DFT results

Compound & Space group & lab value & Theory & Mean atomic volume [Å³ per atom] \\
\hline
Nb3O7 & C2/m & - & r2SCAN meta-GGA & 14.0 \\
HgAg3 & Amm2 & - & r2SCAN meta-GGA & 18.3 \\
Nb2Zr2C3 & C2/m & - & r2SCAN meta-GGA & 13.8 \\
Ca4Ba3H12Br2 & P-6 & - & r2SCAN meta-GGA & 16.5 \\
ZrCrO5 & Pnma & - & r2SCAN meta-GGA & 18.0 \\
Cu2Sr8Li2NaSi4Cl5 & P2/m & - & r2SCAN+rVV10 & 26.2 \\
TiAs2O7 & P21/c & volume 13.49 Å³/atom (298 K, diffraction) & r2SCAN meta-GGA & 13.7 \\
V3LaO9 & P63/m & - & r2SCAN meta-GGA & 16.5 \\
TiMgLa2O6 & P21/c & volume 12.10 Å³/atom (diffraction) & r2SCAN meta-GGA & 12.2 \\
Th2RbP3 & P-3m1 & - & HSEsol & 28.9 \\
TcMo3W24GeAs & P4mm & - & r2SCAN meta-GGA & 15.8 \\
Ti5Tl2O11 & P21/m & - & r2SCAN+U+rVV10 & 17.0 \\